DFT results

Q: What does PBEsol give for L12 LaPb3?
A: The atomic volume is 29.0 A^3/atom.
In the lab, LaPb3 (Pm-3m) shows a volume of 30.16 Å³/atom (diffraction).

Task: estimate the r2SCAN result for CrNbO4 in I-4m2 (+1% biaxial strain in the (110) plane).
Answer: atomic volume 12.1 A^3/atom

Task: estimate the MACE-MPA-0 (machine-learned potential) result for Na4TiSiF12 in R-3m.
Answer: atomic volume 13.5 A^3/atom

Task: estimate the PET-OMat-S (machine-learned potential) result for tantalum dioxide fluoride in P42/mmc, No. 131.
Answer: atomic volume 15.4 A^3/atom